First-principles data

Q: What does r2SCAN give for trigonal ordered Si0.0625Ge0.9375 (space group P3m1)?
A: The density is 5.128 g/cm³, the mean distance to the nearest neighbour is 2.442 Å, the lattice constant a is 3.984 Å, the lattice constant c is 26.32 Å and the mean distance from the Si site to its 4 nearest neighbours is 2.426 Å.

When AlTaO4 (alumotantite, Pbcn) is measured, the density is 7.47 g/cm³.
Q: What does PBEsol give for monoclinic aluminum tantalate (space group P2/c) (remark: doubtful)?
A: The density is 7.477 g/cm³.

Q: What does PBEsol give for trigonal HgCdSeTe (space group P3m1)?
A: The density is 6.893 g/cm³, the mean distance to the nearest neighbour is 2.697 Å, the lattice constant a is 4.453 Å, the lattice constant c is 7.290 Å and the mean distance from the Cd site to its 4 nearest neighbours is 2.714 Å.

Task: estimate the PBE result for Na3Cu3NAs (space group Pmmm).
Answer: density 2.683 g/cm³, mean distance to the nearest neighbour 2.244 Å, lattice constant a 4.952 Å, lattice constant b 5.363 Å, lattice constant c 8.124 Å and mean distance from the Na site to its 2 nearest neighbours 2.613 Å

Task: estimate the PBEsol result for cubic Tl2MgZnH6 (space group Fm-3m) ((110) biaxial strain, ε = +1.6%).
Answer: density 6.865 g/cm³, mean distance to the nearest neighbour 2.058 Å, shortest distance from Tl to its first shell of neighbours 2.741 Å, longest distance from Tl to its first shell of neighbours 2.809 Å and strain normal to the (110) plane -0.852 %

As measured, AlLuO3 (perovskite, Pnma) has a density of 8.34 g/cm³ (single crystal).
Task: estimate the PBEsol result for trigonal AlLuO3 (space group P3m1).
Answer: density 7.277 g/cm³, mean distance to the nearest neighbour 1.932 Å, lattice constant a 3.240 Å, lattice constant c 6.273 Å and mean distance from the Al site to its 7 nearest neighbours 2.329 Å

Q: What does LDA give for CdZnV2O7 (space group C2)?
A: The density is 4.825 g/cm³ and the β of the conventional cell is 102.7 °.

Task: estimate the PBE result for Al3B2N3Sb2 (space group R3m) (at 4 GPa).
Answer: density 4.778 g/cm³, mean distance to the nearest neighbour 1.905 Å and mean distance from the N site to its first shell of neighbours 1.827 Å

Task: estimate the PBE result for trigonal BaSrIn4Sb4 (space group P-3m1).
Answer: density 5.399 g/cm³, mean distance to the nearest neighbour 3.007 Å, lattice constant a 4.647 Å, lattice constant c 19.26 Å and mean distance from the Sb site to its 3 nearest neighbours 2.938 Å

Q: What does PBE give for rhombohedral Sc2AlN3 (space group R3)?
A: The density is 3.494 g/cm³, the mean distance to the nearest neighbour is 1.998 Å, the lattice constant a is 6.134 Å, the lattice constant c is 13.91 Å and the mean distance from the Sc site to its 4 nearest neighbours is 2.117 Å.

Task: estimate the r2SCAN result for Hf4Mo2CN5 (space group P-3m1).
Answer: density 12.27 g/cm³, mean distance to the nearest neighbour 2.197 Å, lattice constant a 3.058 Å, lattice constant c 16.51 Å and mean distance from the Mo site to its 6 nearest neighbours 2.196 Å

Q: What does PBE give for cubic ordered V3Al0.5In0.5 (space group Pm-3)?
A: The density is 6.340 g/cm³, the mean distance to the nearest neighbour is 2.413 Å, the lattice constant a is 4.894 Å and the mean distance from the V site to its 14 nearest neighbours is 2.845 Å.

Q: What does PBEsol give for rhombohedral MnAl3O6 (space group R3)?
A: The density is 4.308 g/cm³, the mean distance to the nearest neighbour is 1.878 Å, the lattice constant a is 4.848 Å, the lattice constant c is 13.17 Å and the mean distance from the Mn site to its 6 nearest neighbours is 2.010 Å.

Task: estimate the PBEsol result for cubic BaSrTiPbO6 (space group F-43m).
Answer: density 7.002 g/cm³, mean distance to the nearest neighbour 2.157 Å, lattice constant a 8.175 Å and mean distance from the Pb site to its 6 nearest neighbours 2.138 Å

Task: estimate the PBEsol result for orthorhombic Pb2TiSnO6 (space group Pmm2).
Answer: density 8.644 g/cm³, mean distance to the nearest neighbour 2.056 Å, lattice constant a 4.008 Å, lattice constant b 5.650 Å, lattice constant c 5.743 Å and mean distance from the Ti site to its 6 nearest neighbours 1.983 Å

Task: estimate the LDA result for hexagonal ordered NaMg0.5Zn0.5 (space group P63/mmc).
Answer: density 2.390 g/cm³, mean distance to the nearest neighbour 2.917 Å, lattice constant a 4.839 Å, lattice constant c 9.296 Å and mean distance from the Zn site to its 11 nearest neighbours 3.073 Å

Q: What does PBE give for Hf4S7Se (space group R3m)?
A: The density is 5.919 g/cm³, the mean distance to the nearest neighbour is 2.570 Å, the lattice constant a is 7.415 Å, the lattice constant c is 17.98 Å and the mean distance from the Hf site to its 6 nearest neighbours is 2.576 Å.

Q: What does PBE give for tetragonal ordered HgSe0.4Te0.6 (space group I-4m2)?
A: The density is 7.434 g/cm³, the mean distance to the nearest neighbour is 2.797 Å, the lattice constant a is 4.623 Å, the lattice constant c is 32.27 Å and the mean distance from the Hg site to its 4 nearest neighbours is 2.820 Å.

Task: estimate the PBEsol result for triclinic Na2CaZrO4 (space group P1).
Answer: density 3.876 g/cm³, mean distance to the nearest neighbour 2.185 Å, lattice constant a 6.570 Å, lattice constant b 7.451 Å and lattice constant c 7.452 Å

Experimentally, PtFe (tetraferroplatinum, P4/mmm) has a density of 15.07 g/cm³.
Task: estimate the PBEsol result for tetragonal PtFe (space group I41/amd).
Answer: density 15.49 g/cm³, mean distance to the nearest neighbour 2.646 Å, lattice constant a 3.742 Å, lattice constant c 7.680 Å and mean distance from the Pt site to its 12 nearest neighbours 2.669 Å

Task: estimate the PBEsol result for hexagonal AgZn (space group P-6m2).
Answer: density 9.346 g/cm³, mean distance to the nearest neighbour 2.729 Å, lattice constant a 2.860 Å, lattice constant c 4.346 Å and shortest distance from Ag to another atom 2.729 Å

As measured, RuAsS (P21/c) has a density of 7.08 g/cm³ (ruarsite) and a = 5.945, b = 5.92, c = 6.025 Å (X-ray powder diffractometry, on the paper's own axes).
Q: What does PBEsol give for ruarsite (RuAsS)?
A: The density is 7.233 g/cm³, the mean distance to the nearest neighbour is 2.326 Å, the lattice constant a is 5.886 Å, the lattice constant b is 5.872 Å, the lattice constant c is 5.934 Å and the β of the conventional cell is 111.3 °.

Q: What does r2SCAN give for monoclinic HfTa3C4 (space group C2/m)?
A: The density is 13.99 g/cm³, the mean distance to the nearest neighbour is 2.237 Å, the lattice constant a is 10.57 Å, the lattice constant b is 3.183 Å, the lattice constant c is 5.514 Å and the β of the conventional cell is 100.0 °.

Task: estimate the PBEsol result for trigonal MgCdZnSe3 (space group P3m1).
Answer: density 4.756 g/cm³, mean distance to the nearest neighbour 2.515 Å, lattice constant a 4.160 Å, lattice constant c 10.23 Å and mean distance from the Se site to its 4 nearest neighbours 2.552 Å